Calculated properties

* NbSiAs (P4/nmm), -1% equibiaxial strain in (110): DFT-LDA density of states within about 0.2 eV of the Fermi level 0.203 states/eV per atom
* Heusler MnCo₂Ge, uniaxial strain ∥ [111]: -0.8%: WC density of states within about 0.2 eV of the Fermi level 0.324 states/eV per atom, mean Fermi velocity 4.989 10⁵ m/s, spin polarisation near the Fermi level 98.18 %, largest spin moment on one atom 2.917 μB [measured: unstrained MnCo2Ge (Fm-3m): ordered moment = 3.25 μB (for Mn, XMCD)]
* LiHf₂Ti (P4/mmm): GGA-PBEsol density of states within about 0.2 eV of the Fermi level 0.970 states/eV per atom, mean Fermi velocity 2.631 10⁵ m/s, shear modulus (Hill average) 36.61 GPa, Young's modulus (Hill average) 90.63 GPa, elastic constant C11 147.9 GPa, elastic constant C12 16.32 GPa
* ordered Si₀.₅Ge₀.₂₅Sn₀.₂₅ (P3m1), P = 1.5 GPa: SCAN density of states within about 0.2 eV of the Fermi level 0.091 states/eV per atom
* HfSTe (P6₃mc): SCAN+rVV10 density of states within about 0.2 eV of the Fermi level 0.187 states/eV per atom
* Al5P3BiSb (R3m), +3.6% shear strain between [1-100] and [0001]: GGA-PBEsol density of states within about 0.2 eV of the Fermi level 0.094 states/eV per atom, energy relative to the unstrained cell 2.575 meV/atom, shear stress 0.930 GPa
* CaScAg2Pb2 (P-3m1): r²SCAN+rVV10 density of states within about 0.2 eV of the Fermi level 0.463 states/eV per atom
* LaCaCu₂Ga₂ (P3̄m1): HSE density of states within about 0.2 eV of the Fermi level 0.650 states/eV per atom